Formula & Space group & observed & Theory & Result \\
\hline
Eu3S2F4 & I4/mmm & - & DFT (r2SCAN) & density 6.43 g/cm³; cohesive energy 5.18 eV/atom; states at Fermi level 1.26 per eV per atom \\
RuCsTeO6 & Imma & - & r²SCAN+rVV10 & magnetic moment 0.00 μB per atom \\
B1 potassium fluoride & - & band gap = 11.0 eV (rock-salt, approximate) & hybrid DFT (HSE06) & calculated least direct gap 8.26 eV \\
V2TiH & P4/nmm & - & DFT (r2SCAN) & formation energy -0.15 eV per atom \\
AgNa2SbBr6 & C2/m & - & r²SCAN+rVV10 & formation energy -1.06 eV per atom \\
ZnAl3ZrN5 & R3m & - & hybrid DFT (HSE06) & magnetic moment 0.00 μB per atom \\
Ba2Mn2O5 & Cmcm & - & r²SCAN+U & largest atomic moment 3.07 μB; magnetisation 0.00 T; lead of parallel spins over the best other order -198 meV per magnetic atom \\
HgBiO2I & C2/c & - & r²SCAN+rVV10 & volume 22.6 Å³ per atom \\
rhombohedral europium oxide fluoride & - & - & the free ion's multiplets & free f ion's effective moment at 300 K 3.1 μB \\
V2SrF6 & P-31m & - & DFT (r2SCAN) & volume 14.7 Å³ per atom \\
ZrCuGa & P63mc & - & DFT (PBE) & density 7.38 g/cm³; energy above competing phases -41 meV/atom; cohesive energy 4.59 eV/atom; states at Fermi level 0.28 per eV per atom \\
Mo9Ba4S22 & P-1 & - & DFT (r2SCAN) & magnetic moment 0.00 μB per atom \\
Fe6Ni2N & I4/mmm & - & DFT (PBE) & volume 10.9 Å³ per atom \\
Cs2PbSnI6 & Fm-3m & Cs2PbSnI6 (alloy, Pnma): band gap = 1.35 eV (film, optical absorption onset) & DFT (r2SCAN) & calculated band gap 1.07 eV \\
ZrPt & Pnma & ZrPt (Pm-3m): volume = 18.13 Å³/atom (diffraction) & DFT (r2SCAN) & volume 19.1 Å³ per atom \\
CrVC2 & R-3m & - & DFT (r2SCAN) & largest atomic moment 1.74 μB; magnetisation 0.00 T; size of the spin polarisation at Fermi level 0.0 %; lead of parallel spins over the best other order -13 meV per magnetic atom \\